{"compound": "Mg2PCl", "space_group": "No. 187", "system": "(11-20) facet, 13.4 Å thick film", "method": "PBEsol", "surface energy per unit area [J m⁻²]": 0.32}
{"compound": "Nb2CS2", "space_group": "R-3m", "system": "sheet, 1 layer", "method": "PBE+D3(BJ)", "WF [eV]": 5.52}
{"compound": "cubic ZrOS", "method": "HSE06@PBE", "theoretical lowest direct band-gap energy E_dir [eV]": 4.484}
{"compound": "InTe", "space_group": "No. 187", "method": "PET-MAD-S 1.6+D3(BJ) (machine-learned potential)", "volume [Å3/atom]": 35.2, "lab value": "InTe (Fm-3m): volume 29.22 Å³/atom (diffraction)"}